At the HSE06 level, Sr₂PtNiO₆ in R3̄, No. 148 (-0.5% biaxial strain in the (11-20) plane) shows a calculated minimum vertical band gap of 0.899 eV.
At the HSE06+D3 level, ordered Mg₁.₅Zn₀.₅SnO₃ in P4mm, No. 99 (at 4.5 GPa) shows a calculated minimum vertical band gap of 2.481 eV.
According to PBEsol, NbSbO₅ in P4/nmm, No. 129 (on the lattice of NbVO5) has a calculated minimum vertical band gap of 2.384 eV.
According to DD-PBE0, CClN in I4mm, No. 107 (at 4.5 GPa) has a calculated minimum vertical band gap of 7.821 eV.
At the MS2 level, Cs₂InF₅ in P4/mmm, No. 123 (+1.5% biaxial strain in the (001) plane) shows a calculated minimum vertical band gap of 5.478 eV.
According to HSE06+D3(BJ), Cu3NO4 in P-3m1 has a calculated minimum vertical band gap of 1.937 eV.
At the PBE0 level, Cd₅MgSSe₅ in P3m1, No. 156 shows a calculated minimum vertical band gap of 2.407 eV and an optical transition energy (median) of 6.915 eV.
According to HSE06, Ag6GeSO8 in I41/amd (+0.5% biaxial strain in the (001) plane) has a calculated minimum vertical band gap of 0.776 eV.
As measured, unstrained ZrS3 (P21/m) has a hole mass of 0.87 m_e (along b, nano-ARPES). As measured, unstrained ZrS3 (ZrSe3 type, P21/m) has a smallest direct gap of 2.57 eV (single crystal, E perpendicular to b, optical absorption). According to HSE06+D3, ZrS3 in Cmcm (+1.5% uniaxial strain along [001]) has a calculated minimum vertical band gap of 1.970 eV, a harmonic average of the effective mass of holes over crystal directions of 1.035 m_e, an E_strained − E_unstrained of 2.027 meV atom⁻¹ and a stress along the uniaxial loading direction (positive for tension) of 2.068 GPa.
According to evGW0@r2SCAN, CuAg₃Hg₂Si₂S₈ in P1, No. 1 (at 1.5 GPa) has a calculated minimum vertical band gap of 1.420 eV.
At the vdW-DF-cx level, MgPb₂SnTe₄ in P2/m, No. 10 shows a calculated minimum vertical band gap of 0.418 eV.
According to rVV10, C₂₆H₁₂F₆P₂S₄ in P1̄, No. 2 has a calculated minimum vertical band gap of 1.170 eV.
According to PBEsol, ScAuS2 in R-3m has a calculated minimum vertical band gap of 1.019 eV.
According to HSE06+D3, C₁₈H₁₀Cl₂As₂ in P2₁/c, No. 14 has a calculated minimum vertical band gap of 3.486 eV.
At the HSEsol level, Ca₂ScBiO₆ in Fm3̄m, No. 225 (on the lattice of Sr2ScBiO6) shows a calculated minimum vertical band gap of 4.013 eV.
According to PBEsol, ordered YGa₀.₅Al₀.₅N₂ in C2/m, No. 12 (-1% uniaxial strain along [010]) has a calculated minimum vertical band gap of 1.626 eV.
Measurements on unstrained ScN (rock-salt, Fm-3m) find a smallest direct gap of 2.1 eV. According to HSE12, rock salt ScN (+1.5% biaxial strain in the (110) plane) has a calculated minimum vertical band gap of 2.284 eV, an E_strained − E_unstrained of 7.819 meV atom⁻¹ and an average in-plane stress (tensile positive) of 7.407 GPa.
According to DD-PBE0, Ag₂SiSe₃ in Cc, No. 9 (at 1.5 GPa) has a calculated minimum vertical band gap of 1.935 eV.
According to DD-PBE0, C₂H₅N₇O₄ in P2₁/c, No. 14 (at 1.5 GPa) has a calculated minimum vertical band gap of 4.548 eV.
According to TASK, BaAl₂HfO₆ in R3̄, No. 148 has a calculated minimum vertical band gap of 6.753 eV.
At the HSE06 level, Ca₃GeO₅ in P4̄3m, No. 215 (-1.5% biaxial strain in the (001) plane) shows a calculated minimum vertical band gap of 4.180 eV, an E_strained − E_unstrained of 2.080 meV atom⁻¹ and an average in-plane stress (tensile positive) of -1.433 GPa.
According to mBEEF, Pd₂TeSeO₆ in Cm, No. 8 has a calculated minimum vertical band gap of 1.469 eV.
According to GW (G0W0@r2SCAN), GeF₄ in C2/c, No. 15 has a calculated minimum vertical band gap of 10.72 eV.
According to rev-vdW-DF2, C₂H₄N₂Te₂ in P2₁/c, No. 14 has a calculated minimum vertical band gap of 1.056 eV.